First-principles data

Measurements on InLiO2 (tetragonal, I41/amd) find a band gap of 4.0 eV (powder, UV-vis diffuse reflectance). HSE06@PBE predicts that orthorhombic InLiO2 (Cmmm) has a calculated band gap Eg of 2.78 eV.
HSE06 hybrid DFT gives rhombohedral ScBiO3 (R3c) ((0001)-plane biaxial strain: -0.5%) a calculated band gap Eg of 4.21 eV.